When CaMg2Ga2P4 [R-3m, #166] is calculated with r2SCAN meta-GGA, the ΔE_f is -0.68 eV per atom.
We ran rev-vdW-DF2 on As2Te [P-3m1, #164] and found that its ΔE_f is 0.10 eV per atom.
We ran r2SCAN meta-GGA on HfTa9Nb2C6 [Cm, #8] and found that its ΔE_f is -0.62 eV per atom.
When Tl2Ag2HgZn3As4Se12 [P1] is calculated with r2SCAN meta-GGA, the ΔE_f is -0.39 eV per atom.
When CF4 [I-43m] is calculated with rev-vdW-DF2, the ΔE_f is -1.90 eV per atom.
When tungsten disilicide [C222, #21] is calculated with DFT (PBEsol), the ΔE_f is -0.43 eV per atom. Experimentally, WSi2 (I4/mmm) has a formation enthalpy of -91.8 kJ/mol.
We ran r2SCAN meta-GGA on Rb3Ba4AgHf4Nb4O24 [P-43m, #215] and found that its ΔE_f is -3.11 eV per atom.
When Be3In2Te4 [I-4m2, #119] (non-spin-polarized) is calculated with r2SCAN meta-GGA, the ΔE_f is -0.35 eV per atom.
When CdZnO2 [I-42d, #122] is calculated with HSE06 hybrid DFT, the ΔE_f is -1.26 eV per atom.
We ran vdW-DF3-opt2 on NaSn2As2 [R-3m, #166] and found that its ΔE_f is -0.27 eV per atom.
We ran r2SCAN+rVV10 on LaIr2CdBi2 [P-4m2, #115] and found that its ΔE_f is -0.26 eV per atom.
We ran HSE06 hybrid DFT on Ca3YO4 [I4/mmm, #139] and found that its ΔE_f is -2.92 eV per atom.
When perovskite calcium manganite [Pnma, #62] is calculated with r2SCANh, the ΔE_f is -2.56 eV per atom. Measurements on it find a formation enthalpy of -1238 kJ/mol (powder).
We ran r2SCAN meta-GGA on Zr3B4Se [P-6m2] and found that its ΔE_f is -1.12 eV per atom.
We ran rev-vdW-DF2 on Sn2SbTe [R-3m, #166] and found that its ΔE_f is -0.13 eV per atom.
We ran r2SCAN+rVV10 on In3Se4 [C2/m, #12] and found that its ΔE_f is -0.66 eV per atom.
When GaAl4 [I4/m, #87] is calculated with r2SCAN meta-GGA, the ΔE_f is 0.05 eV per atom.
We ran HSE06 hybrid DFT on Ca9FeO10 [C2/m, #12] and found that its ΔE_f is -2.83 eV per atom.
We ran r2SCAN meta-GGA on CsB2PO6 [Pna21, #33] and found that its ΔE_f is -2.53 eV per atom.
When YFeB4 [Pbam, #55] is calculated with r2SCAN meta-GGA, the ΔE_f is -0.59 eV per atom.
When cubic Th3P4-type titanium(IV) nitride is calculated with HSE06 hybrid DFT, the ΔE_f is -1.36 eV per atom.
We ran r2SCAN meta-GGA on MgHfTaN3 [P63mc] and found that its ΔE_f is -1.56 eV per atom.
We ran r2SCAN meta-GGA on PaRuGe [Cmcm, #63] and found that its ΔE_f is -0.65 eV per atom.
When Mg3In2GaAs3Se3 [Pmn21, #31] is calculated with HSE06 hybrid DFT, the ΔE_f is -0.87 eV per atom.